Computed values

| Crystal | Space group | Case | Functional | Remark | Highest optical phonon frequency at Γ [cm^-1] | expt. |
|---|---|---|---|---|---|---|
| zinc-blende ZnS | F-43m | +1% uniaxial strain along [111] | DFT-PBEsol | without LO-TO splitting | 279 | unstrained ZnS (F-43m): highest zone-centre phonon 276.9 cm⁻¹ (inelastic neutron scattering at room temperature) |
| BaSi2 | P6/mmm | - | DFT-PBEsol | without LO-TO splitting | 438 | BaSi2 (orthorhombic, Pnma): highest zone-centre phonon 486 cm⁻¹ (film, Raman microscopy) |
| MgIn3 | No. 221 | - | vdW-DF-cx | without LO-TO splitting | 163 | - |
| CuScSn2O6 | No. 146 | - | MACE-MPA-0 (machine-learned potential) | without LO-TO splitting | 584 | - |
| 1T-SnSe2 | P-3m1 | - | MACE-MPA-0+D3(BJ) (machine-learned potential) | without LO-TO splitting | 212 | - |
| Mn2Co3Pt3 | No. 115 | - | MACE-MPA-0 (machine-learned potential) | without LO-TO splitting | 235 | - |
| In4P3Sb | No. 8 | - | PET-OMat-S (machine-learned potential) | without LO-TO splitting | 304 | - |
| ScGa2AlO6 | R3 | - | DFT (r2SCAN) | without LO-TO splitting | 700 | - |
| zinc-blende GaAs | F-43m | -2.4% biaxial strain in the (001) plane, other dimensions held | DFT-PBE | without LO-TO splitting | 269 | unstrained GaAs (F-43m): highest zone-centre phonon 268.2 cm⁻¹ (far-infrared ellipsometry) |
| ZnRuAs2 | No. 160 | - | MACE-MPA-0 (machine-learned potential) | without LO-TO splitting | 246 | - |
| GaBP2 | R3m | +1.6% biaxial strain in the (0001) plane | DFT-PBE | without LO-TO splitting | 710 | - |
| zinc-blende SiGe | - | - | DFT-PBE | without LO-TO splitting | 401 | Si0.5Ge0.5 (diamond-type random alloy, Fd-3m): highest zone-centre phonon 490 cm⁻¹ (film, 300 K, Raman scattering) |
| thallium indium sulfide-II | No. 166 | - | DFT-PBEsol | without LO-TO splitting | 269 | - |
| WSeTe | No. 186 | +1.5% biaxial strain in the (0001) plane, other dimensions held | PBE+D3(BJ) | without LO-TO splitting | 275 | - |
| Al4AsP3 | No. 215 | +1.5% biaxial strain in the (111) plane, other dimensions held | DFT-PBEsol | without LO-TO splitting | 411 | - |
| molybdenum(IV) selenide | - | 2D sheet, -3% biaxial strain in its plane | DFT-PBEsol | without LO-TO splitting | 362 | - |
| wurtzite AlAs | P63mc | +3% biaxial strain in the (0001) plane | DFT-PBEsol | without LO-TO splitting | 345 | unstrained AlAs (zinc blende, F-43m): highest zone-centre phonon 363 cm⁻¹ (Raman) |
| PbSnO2 | No. 99 | +1.2% biaxial strain in the (001) plane | rev-vdW-DF2 | without LO-TO splitting | 405 | - |
| Ba2Fe4P3Br3 | No. 38 | - | PET-OMat-S (machine-learned potential) | without LO-TO splitting | 366 | - |
| Na2AgScF6 | No. 225 | - | PET-MAD-S 1.6 (machine-learned potential) | without LO-TO splitting | 570 | - |
| LaScTa2O8 | Cm | - | MACE-MPA-0 (machine-learned potential) | without LO-TO splitting | 876 | - |
| Cs2RbInF6 | No. 225 | - | DFT-PBEsol | without LO-TO splitting | 492 | - |
| NbMo2GeSi5 | No. 8 | - | MACE-MPA-0 (machine-learned potential) | without LO-TO splitting | 387 | - |
| gallium monotelluride | - | 2D sheet, -1% biaxial strain in its plane | DFT-PBEsol | without LO-TO splitting | 292 | - |
| Mn3Co2Ni | No. 164 | - | SevenNet-0 (machine-learned potential) | without LO-TO splitting | 212 | - |
| TiTaO4 | P-4m2 | - | MACE-MPA-0 (machine-learned potential) | without LO-TO splitting | 609 | - |
| InGaSe2 | No. 160 | - | PBE+D3(BJ) | without LO-TO splitting | 263 | - |
| Cd2Zn3S4Se | No. 160 | - | DFT (r2SCAN) | without LO-TO splitting | 338 | - |
| PtAsF | - | 2D sheet, +1.5% uniaxial strain in its plane, at right angles to a shortest lattice vector | DFT-PBEsol | without LO-TO splitting | 341 | - |
| CuIn2Al3O8 | No. 8 | - | MACE-MPA-0 (machine-learned potential) | without LO-TO splitting | 710 | - |
| Sn2Ge2SSe7 | Cm | - | PET-MAD-S 1.6+D3(BJ) (machine-learned potential) | without LO-TO splitting | 319 | - |
| Pb2TiMnO6 | P4/mmm | - | SevenNet-l3i5 (machine-learned potential) | without LO-TO splitting | 647 | - |